First-principles data

Calculations on the (101) surface of Ti3Nb2Ru5 (space group P4/mmm) (12.0 Å film) with r²SCAN+SOC yield a WF of 3.7 eV. Calculations on the neutral strontium self-interstitial (Sr_i) in cubic ordered Ba0.75Sr0.25Au (space group Im-3m) (32-atom simulation cell) with r2SCAN yield a largest displacement of a host atom of 1.445 Å. Calculations on a (100) slab of tetragonal Cs2AgBiCl6 (space group I4/m) (film thickness 3.8 Å) with HSE06 yield a theoretical energy gap of 0.6 eV. As measured, bulk Cs2AgBiCl6 (cubic double perovskite, Fm-3m) has a band gap of 2.77 eV (powder, optical absorption). With PBEsol, we obtain for Zr6N5O (space group C2/m) a cell volume per atom of 12 Å^3/atom. Calculations on a copper substitutional on lead (Cu_Pb) (3-fold site) in tetragonal Pb3O4 (space group P42/mbc) (1/12 substitution) with PBEsol yield a theoretical largest energy gap near the Fermi level of 0.559 eV and a theoretical electronic gap between occupied and empty levels of 0.559 eV. Measurements on undoped Pb3O4 (P42/mbc) find a band gap of 2.1 eV (powder, optical). With r2SCAN, we obtain for a (001) slab of orthorhombic RuRh5Al6 (space group Immm) (film thickness 12.6 Å) an average distance from each atom to its closest neighbor of 2.539 Å, a slab thickness between the outermost nuclei of 10.53 Å and a closest atom–atom distance of 2.503 Å. With r2SCAN, we obtain for a slab cut parallel to the (100) plane of Ca2Pd2Bi (thickness ≈ 8 Å, indices referred to the ordered cell, Ba substituted for the outermost Ca) a WF of 1.9 eV. Calculations on the (100) surface of Na2AgCl3 (space group Immm) (7.9 Å film) with PET-MAD-S 1.6 (machine-learned potential) yield a specific surface energy of 0.4 J/m2. With PET-OMAD-S (machine-learned potential), we obtain for a strontium substitutional on lanthanum (Sr_La) (14-fold site) in monoclinic LaRhSn2 (space group C2/m) (1/8 substitution) an energy of substitution of 0.5 eV. With PBEsol, we obtain for the (010) surface of ZnSnO3 (space group Pnc2) (3.9 Å film) an IP of 6.2 eV. Calculations on the (110) surface of Ba3O2 (space group I41md) (5.5 Å film) with optB88-vdW yield a density of states within about 0.2 eV of the Fermi energy of 0.439 states/eV per atom. Calculations on triclinic CaCuW2O8 (space group P-1) with r2SCAN yield a highest spin moment of any atom of 0.682 μ_B. With HSE06, we obtain for tetragonal MnFe5Ni4 (space group P4mm) a magnetic moment per atom of 2.1 μ_B/atom. Calculations on a (100) slab of orthorhombic Ir3Co (space group Imm2) (film thickness 6.7 Å) with PBEsol+DMFT yield a long-time d-shell moment in the paramagnet (maximum over sites) of 1.246 μ_B, a largest instantaneous d-shell moment m_inst of 1.785 μ_B and an effective mass enhancement of 1.718. With TM, we obtain for a (100) film of Ti2ZnAl3 (about 8 Å thick (on the ordered crystal's own axes), with Ga for the outermost Al) a density of states within about 0.2 eV of the Fermi energy of 0.622 states/eV per atom. Calculations on a (100) slab of tetragonal NaMg2InSe4 (space group I-42m) (film thickness 9.4 Å) with PBEsol yield a specific surface energy of 0.6 J/m2. With MS-B86bl, we obtain for a manganese substitutional on copper (Mn_Cu) in tetragonal Ru2NiCu (space group P4/mmm) (1/9 substitution) a density of states within about 0.4 eV of the Fermi energy of 1.142 states/eV per atom, a spin polarization P close to the Fermi level of 1.82 % and a highest spin moment of any atom of 3.163 μ_B. Calculations on the neutral boron self-interstitial (B_i) in hexagonal Zr2MoB6 (space group P6/mmm) (27-atom simulation cell) with LAK yield a density of states within about 0.4 eV of the Fermi energy of 0.318 states/eV per atom. Calculations on Ta substituting for Ti (15-fold site) in Ti3Pt2Si3 (space group Cmcm) (1 in 18) with HSE06 yield an energy of substitution of 0.4 eV. With LDA, we obtain for the (010) surface of Y2Ni3B6 (space group Cmmm) (4.3 Å film) a density of states within about 0.2 eV of the Fermi energy of 0.666 states/eV per atom. Calculations on tetragonal Pt5Au4 (space group I4/mmm) with PBEsol yield a theoretical energy gap of 0.0 eV. Calculations on a (001) slab of monoclinic IrNi3B2 (space group C2/m) (film thickness 12.0 Å) with r²SCAN+rVV10 yield a density of states within about 0.2 eV of the Fermi energy of 0.550 states/eV per atom. Calculations on a (110) slab of tetragonal Ti5TaCo4 (space group P4/mmm) (film thickness 4.2 Å) with r2SCAN (remark: doubtful) yield an average distance from each atom to its closest neighbor of 2.397 Å, a slab thickness between the outermost nuclei of 2.171 Å and a closest atom–atom distance of 2.335 Å. Calculations on a zirconium substitutional on tantalum (Zr_Ta) (site 2 of 3) in trigonal Ta3Nb3W2C4 (space group P3m1) (1/12 substitution) with PBEsol yield an energy of substitution of 0.1 eV.